Simulation summary

GGA-PBEsol gives ordered Sn0.25Ge0.5Si0.25O2 in Pmmn a formation enthalpy of -1.9 eV atom⁻¹.
PET-MAD-S 1.6 (machine-learned potential) gives Ba2SbNbSe6 in P-3m1 a formation enthalpy of -1.3 eV atom⁻¹.
PBE+D3 gives rock-salt SiC in Fm-3m a formation enthalpy of 0.4 eV atom⁻¹. Measurements on SiC (F-43m) find a formation enthalpy of -73.1 kJ/mol, or -0.379 eV per atom (give or take 0.033, at 298 K).
r2SCAN meta-GGA predicts that AgAuO in Cmme has a formation enthalpy of -0.1 eV atom⁻¹.
revTPSS gives GaBP2 in R3m (remark: doubtful: it includes the strain energy of another functional's geometry) a formation enthalpy of -0.1 eV atom⁻¹.
GGA-PBEsol predicts that Ti2ZrN3 in P2/m has a formation enthalpy of -1.9 eV atom⁻¹.
MACE-MPA-0 (machine-learned potential) gives Ca2GeO4 in P-3m1 a formation enthalpy of -2.6 eV atom⁻¹.
AM05 gives NiHfO3 in R-3 (remark: doubtful: it includes the strain energy of another functional's geometry) a formation enthalpy of -2.2 eV atom⁻¹.